First-principles data

DFT-PBE run on CdInAlO4 (R3m), (11-20) surface, 8.4 Å film finished: computed energy gap = 1.16 eV
HSEsol run on BiSbI6, sheet finished: computed energy gap = 2.87 eV
DFT-PBEsol run on (100) RuB2 surface (Pmmn, No. 59), thickness t = 14.2 Å finished: computed energy gap = 0.00 eV [experiment: bulk RuB2 (Pmmn): band gap 0 eV (a metal, no gap)]
HSE06@PBE run on InGaO3 (R32, No. 155) finished: computed energy gap = 3.20 eV [experiment: InGaO3 (β-Ga2O3 type, C2/m): band gap 3.3 eV (approximate)]
DFT-r2SCAN run on CoNiGeSi (Pmm2) finished: computed energy gap = 0.00 eV
HSE06@PBE run on Ga4Se3S (Cm, No. 8) finished: computed energy gap = 1.90 eV
DFT-HSE06 run on Pb8Se5S3, free-standing 2D crystal finished: computed energy gap = 2.64 eV
DFT-PBEsol run on (11-20) Pb5S2Se2Te surface (R-3m, No. 166), thickness t = 6.5 Å finished: computed energy gap = 0.00 eV
BLYP run on (11-20) TaNbC2 surface (P-6m2, No. 187), thickness t = 5.5 Å finished: computed energy gap = 0.00 eV
PBE+D3(BJ) run on InGaSe2 (P3m1, No. 156), free-standing 2D crystal, 3-layer slab finished: computed energy gap = 0.82 eV
DFT-PBE run on (010) Ga3AlN2P2 surface (Cm, No. 8), thickness t = 8.8 Å finished: computed energy gap = 1.41 eV
PBE+rVV10L run on (010) GeSi2 surface (Imm2, No. 44), H-terminated 11.8 Å slab finished: computed energy gap = 0.94 eV
DFT-PBEsol run on Li4CaN2 (I41/amd, No. 141) finished: computed energy gap = 1.37 eV
DFT-PBE run on (100) Cs2LiVS4 surface (Fddd, No. 70), thickness t = 5.8 Å (remark: doubtful: the gap is so narrow that the bands may be crossed or inverted) finished: computed energy gap = 0.04 eV
DFT (LDA) run on (110) Pb2SSe surface (P4mm, No. 99), thickness t = 18.4 Å finished: computed energy gap = 0.87 eV [experiment: bulk PbS0.5Se0.5 (alloy, Fm-3m): band gap 0.33 eV (300 K)]
DFT-PBEsol run on (101) LaFe2P2 surface (I4/mmm, No. 139), thickness t = 7.1 Å (remark: doubtful) finished: computed energy gap = 0.00 eV [experiment: bulk LaFe2P2 (I4/mmm): band gap 0 eV (a metal, no gap)]
HSE06@PBE run on Bi2Sb2SeTe5 (C2/m), sheet, 3 layers finished: computed energy gap = 0.61 eV
rev-vdW-DF2 run on AsN (Cmc21), sheet, 1 layer finished: computed energy gap = 1.88 eV
DFT-PBE run on (110) IrPd surface (P4/mmm, No. 123), thickness t = 7.8 Å finished: computed energy gap = 0.00 eV
PBE+D3(BJ) run on (11-20) RbO3Cl surface (R3m, No. 160), thickness t = 12.1 Å finished: computed energy gap = 5.22 eV
HSE06@PBE run on hydrophilite (CaCl2), (010) face, thickness t = 9.7 Å finished: computed energy gap = 6.75 eV [experiment: bulk CaCl2 (Pnnm): band gap 10.5 eV (single crystal, XPS and quantum yield)]
optB88-vdW run on PdTaNbS6 (Cm, No. 8), free-standing 2D crystal, 2-layer slab finished: computed energy gap = 0.00 eV
DFT-PBEsol run on (010) TaNb2N3 surface (Cm, No. 8), thickness t = 7.3 Å finished: computed energy gap = 0.00 eV
DFT-PBEsol run on LiSr3IrO6 (R-3c, No. 167) finished: computed energy gap = 0.00 eV